Computed values

rVV10 run on NbCoAl₅ (#123), neutral V_Co, 28 atoms per supercell finished: mean density of states in a window of roughly ±0.4 eV centred on E_F = 0.531 states/eV per atom
r2SCAN meta-GGA run on Na₁₀LiCuAs₄ (#10) (remark: doubtful: it includes the strain energy of another functional's geometry) finished: formation energy per atom = -0.5 eV/atom
DFT-LDA run on Ru3Ir2Co (P-3m1), (10-10) surface, 4.6 Å film finished: mean density of states in a window of roughly ±0.2 eV centred on E_F = 1.668 states/eV per atom, spin polarization P close to the Fermi level = 6.60 %, largest local magnetic moment (spin contribution) = 1.474 Bohr magnetons
r2SCAN meta-GGA run on BaZrAs₂O₈ (#12) finished: V/N = 16 A^3/atom
DFT (PBEsol) run on Hf₃Zn₂(110) (#123), t_film = 9.1 Å finished: mean density of states in a window of roughly ±0.2 eV centred on E_F = 0.987 states/eV per atom
r2SCAN meta-GGA run on ThCr2Si2-type SrRh₂As₂(100), t_film = 6.0 Å finished: mean density of states in a window of roughly ±0.2 eV centred on E_F = 0.654 states/eV per atom
HISS run on V₂Rh₃(010) (#71), t_film = 7.1 Å finished: electron work function = 4.4 eV
r2SCAN meta-GGA run on InGaTe₃ (#14), Sn_Ga, 1 of 8 replaced finished: lattice constant a = 7.538 Å, b = 8.198 Å, lattice parameter c = 13.55 Å, mean dopant-site bond length (CN = 4) = 2.894 Å, relative change in volume per atom = 0.713 %
DFT (PBEsol) run on KNdS₂ (#166) finished: V/N = 27 A^3/atom [experiment: volume = 27.39 Å³/atom (301 K, diffraction)]
DFT (PBEsol) run on CsNiC₃N₃S₃ (#14) finished: largest local magnetic moment (spin contribution) = 1.423 Bohr magnetons
DFT (PBEsol) run on Cd2AlBiO6 (R3), Zn substituting for Cd (site 2 of 2), 1 in 8 finished: ΔE_sub = -0.2 eV
DFT (PBEsol) run on MgAu₂Sn (#225) (remark: without LO-TO splitting) finished: highest optical phonon frequency at Γ = 189 cm⁻¹
SCAN+rVV10 run on FeAu₅ (#12) finished: computed E_g = 0.0 eV
HISS run on Pt₃Ag (#187), Au_Ag, 1 of 9 replaced finished: mean density of states in a window of roughly ±0.4 eV centred on E_F = 0.602 states/eV per atom
DFT (PBEsol) run on MgZn2-type CaCd₂, Na_Ca, 1 of 12 replaced finished: mean density of states in a window of roughly ±0.4 eV centred on E_F = 0.455 states/eV per atom
DFT (PBEsol) run on Mn₃Fe (#139) (remark: doubtful) finished: mean density of states in a window of roughly ±0.2 eV centred on E_F = 1.225 states/eV per atom, spin polarization P close to the Fermi level = -17.42 %, largest local magnetic moment (spin contribution) = 1.349 Bohr magnetons
PET-MAD-S 1.6 (machine-learned potential) run on B₄PAs₂Sb (#160) (remark: without LO-TO splitting) finished: highest optical phonon frequency at Γ = 794 cm⁻¹
HSE06 hybrid DFT run on Fr₂NiCl₆ (#225) finished: computed largest energy gap near the Fermi level = 2.044 eV, computed energy of the lowest unoccupied state relative to the highest occupied state = 2.044 eV
DFT (PBEsol) run on ScPo(11-20) (#194), t_film = 4.0 Å finished: E_surf = 0.5 J/m^2
r2SCAN meta-GGA run on Sc2FeCo3 (R-3m) finished: lattice constant a = 4.969 Å, lattice parameter c = 11.70 Å
PET-MAD-S 1.6 (machine-learned potential) run on Sr₃Pd₆Sn₃As₂P (#42) finished: polycrystalline transverse sound velocity = 1.747 km/s, Debye characteristic temperature from elastic data = 210.8 K
HSE06+SOC run on AcHBrI (#160), Cl_Br, 1 of 7 replaced finished: computed largest energy gap near the Fermi level = 4.464 eV, computed energy of the lowest unoccupied state relative to the highest occupied state = 4.464 eV
DFT (PBEsol) run on PtPd₈Sn₂, (001) surface slab, ~12 Å thick, indexed on the ordered crystal's axes, outermost Pd replaced by Cu (remark: doubtful) finished: mean density of states in a window of roughly ±0.2 eV centred on E_F = 0.618 states/eV per atom
r²SCAN+SOC run on Sn₃Ge₈Si₃ (#1), In_Si (next to 4 Ge), 1 of 6 replaced finished: mean density of states in a window of roughly ±0.4 eV centred on E_F = 0.111 states/eV per atom